Computed values

Task: estimate the BLYP result for rock-salt InP [Fm-3m].
Answer: calculated energy band gap 0.00 eV
In the lab, InP (phase not stated) shows a band gap of 1.35 eV (direct, unstrained).

Task: estimate the DFT-PBEsol result for W$_2$TaHfC$_4$ [No. 12] ((001) plane strained biaxially by +0.8%).
Answer: calculated energy band gap 0.00 eV

Task: estimate the DFT-r2SCAN result for Li6TaBiO8 [Fmm2] (-3% uniaxial strain along [010], other dimensions held).
Answer: calculated energy band gap 2.70 eV

Q: What does BEEF-vdW give for Co$_8$AgNiPt$_2$ [No. 10] (+1% [010] uniaxial strain)?
A: The calculated energy band gap is 0.00 eV.

Q: What does DFT-HSE06 give for ScMg$_2$SbO$_6$ [No. 146]?
A: The calculated energy band gap is 5.72 eV.

Q: What does DFT-HSE06 give for Cd8RhU2 [P4/mmm]?
A: The calculated energy band gap is 0.00 eV.

Q: What does M06-2X give for InGaS3 [P61] (+2% biaxial strain in the (0001) plane)?
A: The calculated energy band gap is 5.68 eV.
Measurements on unstrained InGaS3 (P61) find a band gap of 2.73 eV (imaging spectroscopic ellipsometry).

Task: estimate the DFT-PBEsol result for Hg$_3$Cd$_2$Se$_2$TeS$_2$ [No. 6].
Answer: calculated energy band gap 0.00 eV

Task: estimate the DFT (LDA) result for β-As2Te3 [R-3m] (+0.75% biaxial strain in the (0001) plane) (remark: doubtful: the gap is so narrow that the bands may be crossed or inverted).
Answer: calculated energy band gap 0.08 eV
In experiments on unstrained As2Te3 (C2/m), the band gap is 1.0 eV (298 K).

Task: estimate the DFT-HSE06 result for Na2TlInCl4 [Imma].
Answer: calculated energy band gap 3.25 eV

Task: estimate the MS-PBEl result for NbNi2 [I4/mmm].
Answer: calculated energy band gap 0.00 eV

Task: estimate the DFT (LDA) result for W2Mo2CrN5 [P3m1] (at 15 GPa).
Answer: calculated energy band gap 0.00 eV

Task: estimate the r2SCAN50 result for AgAuCl$_6$ [No. 149] (remark: doubtful).
Answer: calculated energy band gap 3.11 eV

Task: estimate the HSE12 result for Sc$_2$ZnO [No. 166].
Answer: calculated energy band gap 0.00 eV

Q: What does DFT-HSE06 give for Al$_3$Y$_4$N$_7$ [No. 160]?
A: The calculated energy band gap is 1.19 eV.

Task: estimate the DFT-HSE06 result for PbSnTe2 [Amm2].
Answer: calculated energy band gap 0.52 eV

Q: What does DFT-PBEsol give for AlNiMnNb [No. 216] (at the lattice parameters of NbMnIrAl)?
A: The calculated energy band gap is 0.00 eV.

Q: What does SOGGA11 give for Al$_8$P$_5$As$_3$ [No. 38] (Amm2-type order, 54% pairs of dissimilar atoms)?
A: The calculated energy band gap is 0.87 eV.

Q: What does TPSS give for Zr$_2$C [No. 164]?
A: The calculated energy band gap is 0.00 eV.

Q: What does DFT-PBEsol give for ZnPb$_3$STe$_3$ [No. 160]?
A: The calculated energy band gap is 0.68 eV.

Q: What does r2SCAN+D3(BJ) give for 1T-NbS$_2$ [No. 164] (+1.2% [1-100] uniaxial strain)?
A: The calculated energy band gap is 0.00 eV.
In experiments on unstrained NbS2 (P63/mmc), the band gap is 0 eV (a metal, no gap).

Task: estimate the DFT-HSE06 result for PbSnO3 [I4/mcm] (+0.75% biaxial strain in the (001) plane).
Answer: calculated energy band gap 2.96 eV
When unstrained PbSnO3 (Fd-3m) is measured, the band gap is 2.8 eV (powder, UV-vis diffuse reflectance).

Q: What does DD-r2SCANH give for rhombohedral AlBiO$_3$ [No. 161] ((11-20) plane strained biaxially by -0.5%)?
A: The calculated energy band gap is 4.67 eV.

Task: estimate the MN12-SX result for C$_2$HgN$_2$ [No. 122] (P = 4 GPa).
Answer: calculated energy band gap 5.96 eV

Task: estimate the DFT-r2SCAN result for Ga$_4$AlNP$_4$ [No. 160].
Answer: calculated energy band gap 0.60 eV

Task: estimate the DFT-PBEsol result for SrHg2Ga2 [P4/nmm] (on the lattice of SrAu2Ga2).
Answer: calculated energy band gap 0.00 eV

Q: What does DFT-HSE06 give for Ir5GaAl4 [P4/mmm] (+4.5% shear strain between [110] and [001])?
A: The calculated energy band gap is 0.00 eV.

Task: estimate the DD-PBE0 result for AlGaPAs [No. 156] (+3% biaxial strain in (0001), no Poisson relaxation).
Answer: calculated energy band gap 1.26 eV

Task: estimate the DFT-HSE06 result for Ruddlesden-Popper Zr$_3$Ba$_4$S$_{10}$ [No. 139] (uniaxially strained by +3% along [110], zero transverse strain).
Answer: calculated energy band gap 1.20 eV

Q: What does HISS give for Pd$_3$AuY$_2$ [No. 99] (+1% [100] uniaxial strain)?
A: The calculated energy band gap is 0.00 eV.

Task: estimate the HSE06+D3 result for Sn$_3$CdO$_4$ [No. 107] (P = 8 GPa).
Answer: calculated energy band gap 0.61 eV

Task: estimate the DFT-PBEsol result for V$_2$PbO$_6$ [No. 162] (remark: doubtful: the gap is so narrow that the bands may be crossed or inverted).
Answer: calculated energy band gap 0.14 eV
When V2PbO6 (Pnma) is measured, the band gap is 2.6 eV.